Formula	Space group	System	Theory	Cell volume per atom [A^3/atom]	measured
monoclinic Hg₃MoO₄	C2/c	-	r2SCAN+rVV10	18.4	-
orthorhombic CdGaLi	Pnma	-	r2SCAN	17.6	-
cubic Mg₃O₄Sc	Pm3̄m	-	r2SCAN	10.1	-
tetragonal GeO₆Re₂	P4₂/mnm	-	r2SCAN	10.4	-
C49-Si₂Ti	-	-	r2SCAN+rVV10	14.1	Si2Ti (Fddd): volume = 14.14 Å³/atom (diffraction)
rhombohedral Bi₂Te₄V	R3̄m	-	r2SCAN+rVV10	31.6	-
orthorhombic Be₂HP	Cmcm	-	r2SCAN+rVV10	11.9	-
tetragonal CdIn₄Zn₃	I4/mmm	-	r2SCAN+rVV10	20.8	-
Nb2VSi6	C222	-	r2SCAN	13.9	-
YTh3In2	Fmm2	-	r2SCAN	30.5	-
monoclinic Ba₂CuN₄Re	P2₁/m	-	r2SCAN	17.4	-
tetragonal BeNi₂Zn	P4/mmm	-	r2SCAN	10.1	-
orthorhombic K₂MgS₂	Ibam	-	HSE06	27.8	-
orthorhombic CdHgTe₂	Cmmm	-	r2SCAN+rVV10	36.6	-
FeCo2Ni3Pt3	C2	-	r2SCAN	12.5	-
monoclinic CuGaOS	P2₁/c	-	r2SCAN+rVV10	16.4	-
triclinic Cu₄S₅SeSi₂	P1	-	r2SCAN	18.0	-
TaMo	P4/nmm	-	r2SCAN	16.7	-
orthorhombic AgAsSe	Pna2₁	-	r2SCAN	26.7	-
cubic Cs₃RbSiTe₄	P4̄3n	nonmagnetic calculation	r2SCAN+rVV10	46.3	-
hexagonal AsSc₄Se₃	P6₃/mmc	-	r2SCAN	20.7	-
InAl4N5	Cc	-	HSE06	11.2	-
rhombohedral Bi₂PbSe₂Te₂	R3̄m	-	HSE06+D3	29.9	-
monoclinic HfO₉Ta₂Zr	Pm	-	r2SCAN	14.0	-
cubic CoFe₂Ni	Fm3̄m	-	r2SCAN	11.5	-
orthorhombic Be₂Ge₅N₈	Pnma	-	r2SCAN	10.4	-
tetragonal O₉S₂Sb₂	P4₁2₁2	-	r2SCAN	14.8	volume = 14.23 Å³/atom (diffraction)
tetragonal GaIn₃P₄	I4̄2m	-	HSE06	24.2	-
monoclinic F₅Hg₂Te	Cm	-	r2SCAN+rVV10	18.9	-
RaTe3	P-421m	-	r2SCAN+rVV10	37.0	-
Ir6Sn5Bi	P-6	-	r2SCAN	20.3	-
tetragonal AsMgTl	P4/nmm	-	r2SCAN+rVV10	25.0	-